Measurements on CrSi2 (P6222) find a highest zone-centre phonon of 456 cm⁻¹ (the highest Raman-active mode, at 295 K, by Raman spectroscopy, on a single crystal). PBEsol gives C40 CrSi2 (P6222) (-3% biaxial strain in the (0001) plane, other dimensions held) (remark: without LO-TO splitting) a maximum zone-center phonon frequency (no LO-TO splitting) of 524 cm-1. r2SCAN+D3(BJ) predicts that VTaCSe2 (#156) (remark: without LO-TO splitting) has a maximum zone-center phonon frequency (no LO-TO splitting) of 590 cm-1. r²SCAN predicts that K2SrSnTe4 (I-42m) (remark: without LO-TO splitting) has a maximum zone-center phonon frequency (no LO-TO splitting) of 180 cm-1. PBEsol predicts that Nb2ScK3O8 (#164) (on the lattice of K3LuNb2O8) (remark: without LO-TO splitting) has a maximum zone-center phonon frequency (no LO-TO splitting) of 877 cm-1. LDA gives CuY2La (#99) (remark: without LO-TO splitting) a maximum zone-center phonon frequency (no LO-TO splitting) of 137 cm-1. EAM (force field) gives Ta3Cu (P4/mmm) (remark: without LO-TO splitting) a maximum zone-center phonon frequency (no LO-TO splitting) of 185 cm-1. PBEsol predicts that Ca2SrO3 (#164) (at 6 GPa) (remark: without LO-TO splitting) has a maximum zone-center phonon frequency (no LO-TO splitting) of 520 cm-1. r²SCAN gives Zr2TiAu (P4/mmm) (+0.8% biaxial strain in the (100) plane) (remark: without LO-TO splitting) a maximum zone-center phonon frequency (no LO-TO splitting) of 233 cm-1. r²SCAN predicts that Zr2RhHg (P4/mmm) (remark: doubtful: it relaxed to a cell whose proportions differ from the given one's by over 8%; without LO-TO splitting) has a maximum zone-center phonon frequency (no LO-TO splitting) of 204 cm-1. PET-MAD-S 1.6 (machine-learned potential) predicts that Zn3MgTeSe3 (#6) (on the lattice of CdZn3TeSe3) (remark: without LO-TO splitting) has a maximum zone-center phonon frequency (no LO-TO splitting) of 297 cm-1. PET-OMAD-S (machine-learned potential) gives GaCu2Ag (#187) (remark: without LO-TO splitting) a maximum zone-center phonon frequency (no LO-TO splitting) of 239 cm-1. vdW-DF3-opt2 predicts that TlHF2 (R-3m) (remark: without LO-TO splitting) has a maximum zone-center phonon frequency (no LO-TO splitting) of 1533 cm-1. rVV10 predicts that Mo3TiSe2Te6 (#156) (+1% uniaxial strain along [1-100]) (remark: without LO-TO splitting) has a maximum zone-center phonon frequency (no LO-TO splitting) of 296 cm-1. HSE06 predicts that In3PtLa (#107) (-1% biaxial strain in the (001) plane) (remark: without LO-TO splitting) has a maximum zone-center phonon frequency (no LO-TO splitting) of 192 cm-1. Experiment gives KAuSe2 (P4/mbm) a highest zone-centre phonon of 231 cm⁻¹ (far-infrared absorption). BEEF-vdW predicts that KAuSe2 (P4/mbm) (remark: without LO-TO splitting) has a maximum zone-center phonon frequency (no LO-TO splitting) of 207 cm-1. CHGNet 0.3.0 (machine-learned potential) predicts that WHfSc2O (#123) (remark: without LO-TO splitting) has a maximum zone-center phonon frequency (no LO-TO splitting) of 259 cm-1. PBEsol predicts that WRh (Pmma) (-1.2% biaxial strain in the (010) plane) (remark: without LO-TO splitting) has a maximum zone-center phonon frequency (no LO-TO splitting) of 239 cm-1. PET-OMat-S (machine-learned potential) predicts that SnAlPt (#216) (remark: without LO-TO splitting) has a maximum zone-center phonon frequency (no LO-TO splitting) of 195 cm-1. SevenNet-0 (machine-learned potential) predicts that CsKAl2Pb2 (P4mm) (on the lattice of CsKIn2Pb2) (remark: without LO-TO splitting) has a maximum zone-center phonon frequency (no LO-TO splitting) of 189 cm-1. MACE-MPA-0 (machine-learned potential) gives In3Ir2 (#164) (remark: without LO-TO splitting) a maximum zone-center phonon frequency (no LO-TO splitting) of 168 cm-1. PBEsol gives Ga2SiTe (#122) (+2% uniaxial strain along [001], other dimensions held) (remark: without LO-TO splitting) a maximum zone-center phonon frequency (no LO-TO splitting) of 394 cm-1. LDA gives AuMoZr2 (#225) (remark: without LO-TO splitting) a maximum zone-center phonon frequency (no LO-TO splitting) of 196 cm-1. PET-OMAD-S (machine-learned potential) predicts that NbTiAs (#129) (remark: without LO-TO splitting) has a maximum zone-center phonon frequency (no LO-TO splitting) of 293 cm-1. r²SCAN predicts that In3CdRh2 (#69) (remark: without LO-TO splitting) has a maximum zone-center phonon frequency (no LO-TO splitting) of 233 cm-1.